Computed values

HSE06 predicts that the (100) surface plane of hafnium titanate [I-4m2, #119] (7.8 Å film) has a theoretical energy band gap of 4.63 eV. Experiment gives HfTiO4 (orthorhombic, Pbcn) an optical gap of 3.42 eV (film, as deposited, indirect allowed transition, XPS Hf:Ti 0.48:0.52, optical absorption).
PBEsol predicts that B substituting for C (site 2 of 2) in 4H-SiC [P63mc] (1 in 16) (remark: doubtful) has a substitution energy E_sub of 2.06 eV.
PBE predicts that the (110) surface plane of InScN2 [P4/mmm, #123] (6.8 Å film) has a surface energy of 0.89 J/m2.
PBE+D3(BJ) gives a 2D slab of α-titanium nitride iodide [Pmmn, #59] (1 layer) a work function of 5.27 eV.
PBE predicts that a (001)-cut slab of titanium monosilicide (about 10 Å thick) has a work function of 4.08 eV.
SevenNet-0 (machine-learned potential) predicts that CrAu3 [Pm-3m] has a ΔEf of 0.06 eV per atom.
LDA gives the (11-20) surface plane of Zn4S3Se [P3m1, #156] (5.7 Å film) a surface energy of 0.58 J/m2.
PBEsol predicts that the (101) surface plane of Co2SrAs2 [I4/mmm, #139] (3.7 Å film) has a surface energy of 1.14 J/m2.
rSCAN predicts that a 2D slab of Ge4S5Se3 (remark: doubtful) has an E_vac − E_CBM of 5.72 eV.
PBE+D3(BJ) predicts that VMo3S7Se [Cm, #8] has a D(E) averaged from about 0.4 eV below to about 0.4 eV above EF of 0.257 states/eV per atom.
LDA predicts that a (11-20)-cut slab of sodium yttrium tetrafluoride (about 8 Å thick ({110} on the underlying cubic axes), with Sc for the outermost Y) has a theoretical Eg (direct) of 6.450 eV.
PBE predicts that breithauptite (SbNi) [P6_3/mmc, #194] has a volume of 17.8 Å³/atom. In experiments on it, the volume is 17.22 Å³/atom (diffraction).
PBEsol gives the (100) surface of MgCdSe2 [Pmn21] (8.5 Å film) a surface energy of 0.41 J/m2.
PBE gives the (100) surface plane of stannite copper cadmium germanium selenide (11.5 Å film) an E_vac − E_CBM of 4.71 eV.
PBEsol predicts that the (001) surface plane of alpha-PbO2-type tin(IV) oxide (7.9 Å film) has a valence band maximum below the vacuum level of 7.29 eV. Measurements on SnO2 (P42/mnm) find an ionisation energy of 7.9 eV.
MACE-MPA-0 (machine-learned potential) predicts that luzonite Ga3AlAs4 [P-43m, #215] has a volume of 23.6 Å³/atom.